First-principles data

Crystal & Space group & Case & measured & Theory & Remark & Result \\
\hline
tetragonal GaHg2LiTe4 & I-42m, #121 & - & - & DFT-HSE06 & - & mean atomic volume 32.6 Å^3/atom \\
hexagonal SnAuLi & P6_3/mmc, #194 & - & a = 4.671, c = 6.037 Å (X-ray diffraction) & DFT-r2SCAN & - & ρ 9.200 g/cm3; average nearest-neighbor distance ⟨d_NN⟩ 2.824 Å; unit cell dimension a 4.698 Å; c-axis length 6.093 Å; mean distance d_avg of the 12 nearest atoms from the Li site 3.100 Å \\
KInC2O6 & R-3 & - & - & AM05 & doubtful: it includes the strain energy of another functional's geometry & enthalpy of formation -1.61 eV per atom \\
tetragonal Al2InP3 & I-4m2, #119 & +3% strain applied along the [001] axis & - & GFN1-xTB (tight binding) & - & mean atomic volume 23.3 Å^3/atom \\
half-Heusler PtMgSb & - & - & - & DFT-HSE06 & - & mean density of states in a window of roughly ±0.2 eV centred on E_F 0.350 states/eV per atom; ⟨v_F⟩ 9.530 10⁵ m/s \\
monoclinic GdSbO4 & P2/c, #13 & - & - & DFT-PBEsol & - & lowest zone-centre optic mode frequency (negative when imaginary) 102.8 cm^-1 \\
MgIn2O4 & P21/m & - & - & DD-PBE0 & - & theoretical band-gap energy 3.74 eV \\
rhombohedral AuK4RbSb2 & R-3m, #166 & - & - & PBEsol+D4+SOC & - & hole effective mass m_h* harmonically averaged over directions 0.625 mₑ; G_H 6.24 GPa; isotropic Young's modulus in the Voigt–Reuss–Hill (VRH) scheme 16.84 GPa; single-crystal elastic constant C11 35.14 GPa; single-crystal elastic constant C12 14.14 GPa \\
BaRhCoAs2 & I-4m2 & - & - & TASK & - & mean density of states in a window of roughly ±0.2 eV centred on E_F 0.822 states/eV per atom \\
Li3ClBr2 & Imm2 & - & - & DFT (LDA) & - & mean atomic volume 21.8 Å^3/atom \\
orthorhombic AlAuInSc & Pmmm, #47 & keeping the ScInGaAl lattice & - & DFT (LDA) & doubtful & ⟨v_F⟩ 6.588 10⁵ m/s \\
BaCdSe2 & P63/mmc & - & - & DFT-PBEsol & doubtful & orientationally averaged electronic relative permittivity ε_r,∞ 7.919; zero-frequency electronic refractive index (directional average) 2.814 \\
fluorite-type nickel disilicide & - & +4.5% [110]/[001] shear strain & - & MACE-MPA-0 (machine-learned potential) & without LO-TO splitting & ω_max(Γ) 286 cm^-1 \\
Pt3Cu2 & R-3m & at 16 GPa & - & DFT-r2SCAN & - & mean atomic volume 13.1 Å^3/atom \\
monoclinic Lu2LaF3At6 & Cm, #8 & - & - & rVV10 & doubtful & CBM effective mass 0.55 mₑ \\
rhombohedral CuCdBa2 & R3m, #160 & - & - & DFT-HSE06 & - & mean density of states in a window of roughly ±0.2 eV centred on E_F 0.771 states/eV per atom; ⟨v_F⟩ 4.219 10⁵ m/s \\